Simulation summary

crystal	space group	case	functional	theoretical band gap E_g [eV]	experiment
Pd2HgCoO4	C2/m	(100) surface, 5.9 Å film	LDA	0.00	-
GaN₅Sc₃Y	No. 8	-	GGA-PBEsol	0.51	-
ZrC	R3m	-	LDA	0.00	-
rock-salt PbSe	Fm-3m	(110) surface, 17.6 Å film	HSE	1.35	bulk PbSe (cubic, Fm-3m): band gap 0.27 eV (300 K)
TaAs	-	(100) film, about 9 Å thick, with Ge for the outermost As	SCAN	0.00	-
Mo	Im-3m	(111) surface, 3.6 Å film	LDA	0.00	bulk Mo (Im-3m): band gap 0 eV (a metal, no gap)
PbSe₄Sn₃	No. 221	-	GGA-PBE	0.00	-
CNbTa	No. 157	-	LAK	0.00	-
beta-Ga₂O₃ (100) surface	-	6.1 Å film	HSE06@PBE	3.69	bulk Ga2O3 (β, C2/m): optical gap 4.7 eV (single crystal, (100) face, UV transmission)
sphalerite-type CdSe (110) surface	-	17.2 Å film	GLLB-SC	2.04	bulk CdSe (sphalerite, F-43m): band gap 1.7 eV (300 K, direct)
Ca₃S₂Se (112̄0) surface	No. 187	6.0 Å film	HSE06@PBE	2.70	-
O₂Ti	No. 152	-	GGA-PBE	3.39	O2Ti (anatase, I41/amd): band gap 3.2 eV
CdPbTe₂	No. 186	-	HSE	1.37	-
Pb₄S₃Se	No. 166	-	r²SCAN	0.55	-
Hf₂S₃Se₃Sn	No. 8	-	PBE+D3(BJ)	0.26	-
Si₅Sn (010) surface	No. 44	5.9 Å film, hydrogen-capped	HSE	1.77	-
antifluorite Li₂Te (111) surface	-	14.9 Å film	SCAN	3.14	-
CuPt-ordered AlAs₂Ga (112̄0) surface	-	8.0 Å film	HSE	1.68	-
PtSbY (110) surface	No. 216	13.9 Å film	GGA-PBEsol	0.00	bulk PtSbY (F-43m): band gap 0.16 eV (high-temperature resistivity)
ZrSe2	P21/c	-	r2SCAN+D3(BJ)	0.62	ZrSe2 (C6 (CdI2 type), P-3m1): optical gap 1.2 eV (298 K)
Ga₂SeTe	No. 160	sheet, 1 layer	r²SCAN	1.69	GaTe0.5Se0.5 (alloy, monoclinic, C2/m): band gap 1.8 eV (nanostructure, photoluminescence)
Mg3SSe2	I-4m2	(100) surface, 8.3 Å film	r²SCAN	3.50	-
Cd₃SeTe₂ (010) surface	No. 44	20.6 Å film	r2SCAN+D4	1.28	-
Bi₃SbSe₃Te₃	-	sheet	LDA	0.46	-